HSE predicts that a neutral Bi vacancy (site 1 of 2) in Ni3Bi2Se2 [C2/m] (28-atom cell) has a N(E) within ~0.4 eV of EF of 0.217 states/eV per atom.
r²SCAN gives nickel on the gallium site in hexagonal InGaO₃ (site fraction 1/8) a calculated largest eigenvalue gap in the neighborhood of the Fermi level of 0.707 eV and a calculated occupied-unoccupied gap of 0.000 eV. In experiments on undoped InGaO3 (β-Ga2O3 type, C2/m), the band gap is 3.3 eV (approximate).
HSE gives BaLiBiTe₃ [P2₁/m] a heat of formation of -1.06 eV per atom.
PET-OMAD-S (machine-learned potential) predicts that a neutral As-on-Ga antisite (site 5 of 5) in Ga8PAs7 [Pmm2] (32-atom cell, from the pure elements) has a formation energy of 1.93 eV.
WC predicts that a (112̄0) slab of Ti₂PtCuAl₂ [P6̄m2] (4.3 Å thick) has a N(E) within ~0.2 eV of EF of 1.433 states/eV per atom.
SCAN predicts that Lu substituting for Pt in PtAg3 [Pm-3m] (1 in 8) has a N(E) within ~0.4 eV of EF of 0.314 states/eV per atom.
LDA gives SrRu₂GeP [I4mm] a N(E) within ~0.4 eV of EF of 0.462 states/eV per atom.
HSE predicts that PbS [P63/mmc] has a calculated minimum direct energy gap of 0.209 eV. When PbS (rocksalt, Fm-3m) is measured, the smallest direct gap is 0.41 eV (300 K, direct).
GGA-PBEsol gives a (101) slab of MgSc₄Zr [P4/mmm] (12.4 Å thick) a N(E) within ~0.2 eV of EF of 1.581 states/eV per atom.
PBEsol+DMFT predicts that the (110) surface of Ir2CoZn [P4mm] (7.6 Å film) has a largest persistent d-electron local moment in the paramagnet of 0.877 Bohr magnetons, a largest equal-time local magnetic moment of any d shell of 1.617 Bohr magnetons and a quasiparticle mass renormalisation of 1.640.
OFR2 gives Ti2Co [Fd-3m] (remark: doubtful: it includes the strain energy of another functional's geometry) a heat of formation of -0.29 eV per atom.
rev-vdW-DF2 gives CdCl₂ [R3̄m] a V/N of 24.9 Å³/atom. In the lab, it shows a volume of 24.94 Å³/atom (diffraction).
GGA-PBEsol predicts that a (100) slab of Al₆PAs₅ [C2] (17.9 Å thick) has a calculated energy gap of 0.87 eV.
HSE predicts that a (101̄0) slab of HfNi₃Zn₂ [P3̄m1] (10.8 Å thick) (remark: doubtful: it includes the strain energy of another functional's geometry) has a γ_surf of 1.90 J/m^2.
r²SCAN gives silicon on the aluminum site (site 1 of 3) in GaAl₂Sb₃ [P2] (site fraction 1/8) a cell parameter a of 6.199 Å, a unit cell dimension b of 6.195 Å, a unit cell dimension c of 9.672 Å, an average distance from the impurity site to the 4 nearest atoms of 2.644 Å and a change in cell volume per atom of 0.227 %.
evGW0@r²SCAN predicts that CaN₆ [Fddd] has a calculated largest eigenvalue gap in the neighborhood of the Fermi level of 6.902 eV and a calculated occupied-unoccupied gap of 6.902 eV.
TPSSh gives a neutral arsenic-on-gallium antisite defect (site 7 of 7) in Ga₇P₄As₃ [Cm] (42-atom host supercell) a calculated largest eigenvalue gap in the neighborhood of the Fermi level of 0.805 eV and a calculated occupied-unoccupied gap of 0.805 eV.
N12 gives aluminum on the platinum site in Cu3Au-type Pt₃Sn (site fraction 1/24) a N(E) within ~0.4 eV of EF of 0.366 states/eV per atom.
GGA-PBEsol predicts that cadmium on the manganese site (3-fold site) in Mn₂₃C₆ [Fm3̄m] (site fraction 1/23) (remark: doubtful) has a cell parameter a of 10.36 Å, an average distance from the impurity site to the 3 nearest atoms of 2.317 Å and a change in cell volume per atom of 3.311 %.
LDA predicts that the (10-10) surface of Y3RhIn2Al3 [P-62m] (6.2 Å film) (remark: doubtful) has a N(E) within ~0.2 eV of EF of 1.040 states/eV per atom.
HSE gives neutral nitrogen at an interstitial site in Ag₂GaAl₆ [C2/m] (relative to the pure elements, supercell of 27 atoms) (remark: doubtful: it includes the strain energy of another functional's geometry) a formation energy of -0.26 eV.
MACE-MPA-0 (machine-learned potential) gives a (010) slab of Zr₂VN₃ [Immm] (8.9 Å thick) a γ_surf of 1.35 J/m^2.
HSE predicts that MoB [Pnma] has a Debye temperature (elastic) of 637.1 K. In the lab, MoB (phase not stated) shows a Debye temperature of 553 K (calorimetric, low-temperature specific heat).
r²SCAN predicts that a (112̄0) slab of MnNiF₆ [R3̄] (9.9 Å thick) has an electron affinity (EA) of 8.18 eV.